Hf-Zn compound Hf2Zn (space group I4/mmm) by HSEsol -> atomic volume 19.4 Å³ per atom
HfTiCo2B6 (space group C2/m), 2 + 2 superlattice by PET-OMat-S (machine-learned potential) -> atomic volume 8.7 Å³ per atom
cubic TiS2 (space group Fd-3m) by PET-OMat-S (machine-learned potential) -> atomic volume 19.8 Å³ per atom [measured: TiS2 (C2/m): volume = 39.12 Å³/atom (diffraction)]
Cu-Ni-Sn compound Cu3Ni3Sn2 (space group P-3m1), m/n superlattice, m = 2, n = 2 by DFT-PBEsol -> atomic volume 13.1 Å³ per atom
Nb-Ni-Pt compound NbNiPt (space group Pmmm), m/n superlattice, m = 1, n = 1 by DFT-r2SCAN -> atomic volume 14.4 Å³ per atom
beryllium aluminum telluride BeAl2Te4 (space group I-4) by DFT-HSE06 -> atomic volume 28.9 Å³ per atom
Sc3GeS2 (space group Immm) by DFT-HSE06 -> atomic volume 18.7 Å³ per atom
Co-Cu-Ag compound Co4CuAg (space group P4/nmm), m/n superlattice, m = 2, n = 2 by SevenNet-0 (machine-learned potential) (remark: doubtful: it relaxed to a cell whose proportions differ from the given one's by over 8%) -> atomic volume 12.1 Å³ per atom
A15 SnV3 (space group Pm-3n) by DFT-HSE06 -> atomic volume 14.8 Å³ per atom [measured: volume = 15.23 Å³/atom (diffraction)]
BaCdSb2 (space group P4/nmm) by PET-OMAD-S (machine-learned potential) -> atomic volume 30.8 Å³ per atom
GaInRb2As2H2 (space group P3m1), m/n superlattice, m = 1, n = 1 by DFT-r2SCAN -> atomic volume 24.8 Å³ per atom
MgAt2 (space group I-42d) by DFT-r2SCAN -> atomic volume 46.1 Å³ per atom